Hf$_{2}$WTi$_{2}$C$_{5}$ in R3m
functional: DFT (PBEsol)
density of states N(E) averaged over approximately E$_{F}$ ± 0.2 eV: 0.231 states/eV per atom

WNbS$_{3}$Te in P3m1, biaxially strained by +2.4% in the (0001) plane
functional: PBE+D3(BJ)
a-axis lattice constant: 3.307 Å
unit cell dimension c: 12.55 Å
ρ$_{calc}$: 6.989 g cm⁻³
average nearest-neighbor distance: 2.496 Å
minimum first-shell distance around W: 2.442 Å
distance from tungsten to the furthest atom in its first coordination sphere: 2.444 Å

BiSbAs$_{2}$O$_{8}$ in Pm, +1% strain applied along the [001] axis
functional: rVV10
distance from oxygen to the furthest atom in its first coordination sphere: 1.750 Å
mean lateral strain ε$_{lat}$: -0.233 %

ZnTe in P6$_{3}$mc, initial space group P63mc, form 2
functional: SevenNet-l3i5 (machine-learned potential)
energy relative to the P63mc (form 1) phase: 2.63 meV atom⁻¹

GaN, -2.4% strain applied along the [1$\bar{1}$00] axis
functional: GW (G₀W₀@PBEsol)
calculated bandgap: 3.1 eV
experiment: unstrained GaN (hexagonal, P63mc): band gap 3.4 eV

Mg$_{2}$SO in P4/mmm, (001) plane strained biaxially by +1%, remaining dimensions unchanged
functional: DFT (PBEsol)
frequency of the lowest Γ-point optical mode (negative values denote imaginary frequencies): -196.3 cm^-1
⟨ε$_{∞}$⟩: 4.589

KMgSb in P4/nmm, (001) plane strained biaxially by -4.5%, remaining dimensions unchanged
functional: DFT (PBEsol)
remark: doubtful: the result may have an error that comes from the set-up or the analysis
electron band mass: 0.31 m_0

Sb2S3, sheet, -0.8% uniaxial strain along a shortest lattice vector
functional: SCAN
VBM depth below vacuum: 6.1 eV

SnPbSiO6 in P2
functional: DFT (PBE)
electron band mass: 0.52 m_0

LiBaB3S6 in Cc, +3% biaxial strain in the (001) plane
functional: DFT (PBE)
remark: doubtful
electron band mass: 1.68 m_0

MgZnGe$_{2}$O$_{6}$ in R3
functional: SevenNet-0+D3(BJ) (machine-learned potential)
volume per atom: 10 A^3/atom

In$_{3}$GaAl$_{2}$N$_{6}$ in Cm, -2% strain applied along the [100] axis
functional: DFT (PBEsol)
strain energy: 3.436 meV atom⁻¹
uniaxial stress (+ tensile, − compressive): -3.995 GPa

BaSc$_{2}$ZrO$_{6}$ in I$\bar{4}$2m
functional: rigid-ion Morse (force field)
remark: without LO-TO splitting
highest-frequency Γ mode without LO–TO splitting: 842 cm^-1

Fe$_{2}$NiB in Pnma
functional: DFT (PBE)
highest spin magnetic moment among all atomic sites: 2.060 μ_B

SnO2 in P42/nmc
functional: PBE0
calculated lowest direct bandgap: 3.358 eV
experiment: SnO2 (rutile, P42/mnm): band gap 3.8 eV (powder, UV-vis-NIR diffuse reflectance)

Zr$_{2}$CN in C2/c
functional: DFT (PBEsol)
ΔH$_{f}$: -1.6 eV per atom

Fe$_{3}$SO$_{6}$ in R3, external pressure of 10 GPa
functional: DFT (PBEsol)
density of states N(E) averaged over approximately E$_{F}$ ± 0.2 eV: 0.755 states/eV per atom
spin polarisation near the Fermi level: -49.85 %
highest spin magnetic moment among all atomic sites: 3.424 μ_B

SnGa$_{2}$Te$_{4}$ in I$\bar{4}$m2, external pressure of 4 GPa
functional: DFT (PBE)
density of states N(E) averaged over approximately E$_{F}$ ± 0.2 eV: 0.462 states/eV per atom

SnSiAs2 in P3m1
functional: DFT-LDA
ρ$_{calc}$: 4.969 g cm⁻³
average nearest-neighbor distance: 2.503 Å
a-axis lattice constant: 4.436 Å
unit cell dimension c: 5.818 Å
average distance from the Sn site to its 4 nearest neighbors: 2.636 Å

Ti$_{4}$VCN$_{4}$ in R3m
functional: DFT (PBE)
ΔH$_{f}$: -1.4 eV per atom

HgCd4Te5 in I-4, on the lattice of HgZn4Te5
functional: vdW-DF-cx
calculated lowest direct bandgap: 0.759 eV
experiment: unstrained HgCd4Te5 (alloy, F-43m): band gap 1.05 eV (300 K, optical transmission)

B20 CoSi in P2$_{1}$3, biaxially strained by -4.5% in the (001) plane
functional: GFN1-xTB (tight binding)
frequency of the lowest Γ-point optical mode (negative values denote imaginary frequencies): 148.8 cm^-1

InAl3B2N6 in P3m1, on the lattice of GaAl3B2N6
functional: DFT (PBE)
average nearest-neighbor distance: 1.722 Å
average distance from the In site to its 4 nearest neighbors: 2.046 Å

NbAu in P4/nmm
functional: DFT (PBE)
density of states N(E) averaged over approximately E$_{F}$ ± 0.2 eV: 0.660 states/eV per atom

SrHfP2 in R-3m, at 1.5 GPa
functional: DFT (PBEsol)
volume per atom: 21 A^3/atom

La$_{2}$NiO$_{4}$ in Fmmm, biaxially strained by +2.4% in the (110) plane
functional: PET-OMat-S (machine-learned potential)
volume per atom: 14 A^3/atom
experiment: unstrained La2NiO4 (Cmce): volume 13.47 Å³/atom (diffraction)

Ta2NbC3 in P-3m1
functional: DFT (PBE)
remark: doubtful
D(E$_{F}$): 0.298 states/eV per atom

BeCdZn$_{6}$S$_{8}$ in P$\bar{4}$2m
functional: DFT (PBE)
directionally averaged hole effective mass (harmonic mean): 0.413 m_0
Hill shear modulus: 32.29 GPa
VRH Young's modulus: 83.91 GPa
c$_{11}$: 96.25 GPa
c$_{12}$: 55.26 GPa

CaLa$_{2}$Sc in P$\bar{3}$m1
functional: PET-OMAD-S (machine-learned potential)
c$_{44}$: 5.95 GPa
polycrystalline Poisson's ratio ν (Hill average): 0.424

GeWO$_{5}$ in Pm
functional: r2SCAN meta-GGA
average distance from the Ge site to its 6 nearest neighbors: 1.919 Å

wurtzite CdO in P6$_{3}$mc
functional: HSE06 hybrid DFT
calculated bandgap: 0.7 eV
experiment: CdO (phase not stated): band gap 0.84 eV (indirect)

Sr$_{3}$VO$_{4}$ in Pm$\bar{3}$m
functional: r2SCAN meta-GGA
net spin moment: 0.0 μB/atom